Within DFT-PBEsol, A15 V3Sn (space group Pm-3n) is found to have a cell volume per atom of 14.7 A^3/atom. When it is measured, the volume is 15.39 Å³/atom (diffraction). Within PET-OMAD-S (machine-learned potential), MgYCuP2 (space group P3m1) is found to have a cell volume per atom of 18.4 A^3/atom. Within PET-MAD-S 1.6 (machine-learned potential), ordered Ta0.5Nb0.5As0.5P0.5 (space group Cm) (periodic 1/1 multilayer) is found to have a cell volume per atom of 16.7 A^3/atom. Within PET-OMAD-S (machine-learned potential), ordered Mg0.5Cd0.5Te0.5Se0.5 (space group P4/mmm) (periodic 1/1 multilayer) is found to have a cell volume per atom of 24.0 A^3/atom. YAgSi (space group P6_3/mmc) was studied in PET-MAD-S 1.6 (machine-learned potential), where its cell volume per atom equals 20.6 A^3/atom. NbIr3 (space group Pm-3m) was studied in DFT-PBEsol, where its cell volume per atom equals 14.6 A^3/atom. Experiment gives it a volume of 14.75 Å³/atom (diffraction). Ni2AlSiGe2 (space group P1) was studied in PET-OMat-S (machine-learned potential), where its cell volume per atom equals 14.2 A^3/atom. Within DFT (r2SCAN), WNi4 (space group Immm) is found to have a cell volume per atom of 11.6 A^3/atom. Experiment gives WNi4 (I4/m) a volume of 11.67 Å³/atom (diffraction). La2Y2PTeSe2 (space group P2/m) (periodic 2/2 multilayer) was studied in DFT (r2SCAN), where its cell volume per atom equals 27.3 A^3/atom. Within DFT (r2SCAN), ordered Mg0.5Zn1.5CoSn (space group P3m1) is found to have a cell volume per atom of 16.1 A^3/atom. ordered ZrNbAl0.5Ga0.5 (space group P4/nmm) (periodic 2/2 multilayer) was studied in SG4, where its cell volume per atom equals 18.7 A^3/atom. Within PET-OMat-S (machine-learned potential), Ti2MoCu (space group P4/mmm) is found to have a cell volume per atom of 15.3 A^3/atom.